DFT results

Calculations on a neutral tellurium monovacancy (site 1 of 4) in BiSbSTe2 (space group P1, #1) (supercell size: 30 atoms) with HSE06@PBE yield a calculated widest gap near the Fermi level of 0.663 eV and a calculated gap between filled and empty levels of 0.663 eV.
With r2SCAN+rVV10, we obtain for Na4Cl3Br (space group Immm, #71) (biaxially strained by -0.75% in the (100) plane) a calculated widest gap near the Fermi level of 5.470 eV and a calculated gap between filled and empty levels of 5.470 eV.
Calculations on Ga2AlP2As (space group P3m1) with LAK yield a calculated widest gap near the Fermi level of 2.218 eV and a calculated gap between filled and empty levels of 2.218 eV.
When undoped SnCl2 (Pnma) is measured, the band gap is 3.9 eV (300 K, diffuse reflectance). Calculations on Br substituting for Cl (3-fold site) in cotunnite-type SnCl2 (space group Pnma) (1 in 16) with LDA yield a calculated widest gap near the Fermi level of 2.853 eV and a calculated gap between filled and empty levels of 2.853 eV.
Experimentally, undoped As2S3 (amorphous, glass) has a band gap of 2.4 eV (approximate value). With LAK, we obtain for a neutral arsenic monovacancy (6-fold site) in arsenic trisulfide (space group C2/m, #12) (supercell size: 30 atoms) a calculated widest gap near the Fermi level of 1.182 eV and a calculated gap between filled and empty levels of 0.000 eV.
With PBE+D3(BJ), we obtain for O substituting for P (next to 2 Al and 2 Ga) in InGa2AlP4 (space group P-4m2) (1 in 16) a calculated widest gap near the Fermi level of 0.386 eV and a calculated gap between filled and empty levels of 0.000 eV.
Experimentally, Mg0.5Zn0.5O (alloy) has a band gap of 4.5 eV (film). With PW91, we obtain for MgZnO2 (space group R-3m) a calculated widest gap near the Fermi level of 2.458 eV and a calculated gap between filled and empty levels of 2.458 eV.
Calculations on WMoO6 (space group P4cc, #103) with PBE+U yield a calculated widest gap near the Fermi level of 0.671 eV and a calculated gap between filled and empty levels of 0.671 eV.
Experiment gives undoped In2O3 (corundum type, R-3c) a band gap of 3.0 eV (approximate). With LDA, we obtain for tin on the indium site in corundum-type indium oxide (space group R-3c, #167) (on 1 of 12 sublattice sites) a calculated widest gap near the Fermi level of 0.469 eV and a calculated gap between filled and empty levels of 0.000 eV.
With HSE06, we obtain for a neutral vanadium monovacancy in Mg2BiVO6 (space group Pnma, #62) (supercell size: 40 atoms) (remark: doubtful) a calculated widest gap near the Fermi level of 2.412 eV.
Calculations on a neutral antimony-on-bismuth antisite in Al3GaSb3Bi (space group Pmm2, #25) (supercell size: 32 atoms) with HSEsol yield a calculated widest gap near the Fermi level of 1.288 eV and a calculated gap between filled and empty levels of 1.288 eV.
With r2SCAN+D3(BJ)-ATM, we obtain for GeSi5N8 (space group I-4, #82) a calculated widest gap near the Fermi level of 4.308 eV and a calculated gap between filled and empty levels of 4.308 eV.
With SCAN, we obtain for Zr3GeO8 (space group I-42m, #121) a calculated widest gap near the Fermi level of 4.543 eV and a calculated gap between filled and empty levels of 4.543 eV.
With PBEsol, we obtain for strontium on the barium site in Ba2H3NO6 (space group P-62m, #189) (on 1 of 4 sublattice sites) a calculated widest gap near the Fermi level of 2.480 eV and a calculated gap between filled and empty levels of 2.480 eV.
Experimentally, undoped MgSiN2 (wurtzite-type superstructure, orthorhombic, Pna21) has a band gap of 5.6 eV (powder, X-ray absorption and emission spectroscopy). Calculations on a neutral silicon interstitial in beta-NaFeO2-type magnesium silicon nitride (supercell size: 32 atoms) with LDA yield a calculated widest gap near the Fermi level of 1.429 eV and a calculated gap between filled and empty levels of 1.429 eV.
As measured, undoped BaTiO3 (P4mm) has a band gap of 3.23 eV. With PBE, we obtain for Ga substituting for Ti in BaTiO3 (space group Amm2) (16.7% Ga) a calculated widest gap near the Fermi level of 2.263 eV and a calculated gap between filled and empty levels of 0.000 eV.
Experiment gives In0.5Ga0.5N (alloy, wurtzite, P63mc) a band gap of 1.75 eV (film, 295 K, optical absorption). With HSE06@PBE, we obtain for InGaN2 (space group P-4m2, #115) a calculated widest gap near the Fermi level of 1.371 eV and a calculated gap between filled and empty levels of 1.371 eV.
Calculations on a neutral lutetium monovacancy in potassium lutetium tetrafluoride (space group R-3m, #166) (supercell size: 24 atoms) with HSE06@PBE yield a calculated widest gap near the Fermi level of 4.852 eV, a calculated gap between filled and empty levels of 3.577 eV, a net spin moment of the cell of 1 μB and a largest spin moment on one atom of 0.417 μB.
With PBE, we obtain for a neutral Mn vacancy in MnGa2O4 (space group Fd-3m) (28-atom cell) (remark: doubtful: the moment doesn't fit the electron count, so bands are partly filled on this k-mesh) a calculated widest gap near the Fermi level of 0.765 eV and a calculated gap between filled and empty levels of 0.000 eV.
Calculations on silicon on the aluminum site in AlGaAs2 (space group I-4m2, #119) (on 1 of 8 sublattice sites) with HSE06 yield a calculated widest gap near the Fermi level of 1.175 eV and a calculated gap between filled and empty levels of 0.000 eV.
When InP (F-43m) is measured, the band gap is 1.3 eV (p-type). With PBEsol, we obtain for tin on the indium site in ZB indium phosphide (6.25% Sn substitution) a calculated widest gap near the Fermi level of 0.238 eV and a calculated gap between filled and empty levels of 0.000 eV.
With HSE06@PBE, we obtain for a neutral chlorine monovacancy (3-fold site) in orthorhombic barium chloride (space group Pnma, #62) (supercell size: 24 atoms) a calculated widest gap near the Fermi level of 4.807 eV, a calculated gap between filled and empty levels of 0.888 eV, a net spin moment of the cell of 1 μB and a largest spin moment on one atom of 0.019 μB.
Calculations on a neutral selenium monovacancy (site 1 of 4) in W3MoSe8 (space group Pmm2, #25) (supercell size: 24 atoms) with PBE+D3(BJ) yield a calculated widest gap near the Fermi level of 0.548 eV and a calculated gap between filled and empty levels of 0.548 eV.
When undoped Al2S3 (P61) is measured, the band gap is 4.1 eV. With B3LYP, we obtain for selenium on the sulfur site in aluminum sulfide (space group R-3c, #167) (on 1 of 18 sublattice sites) a calculated widest gap near the Fermi level of 3.707 eV and a calculated gap between filled and empty levels of 3.707 eV.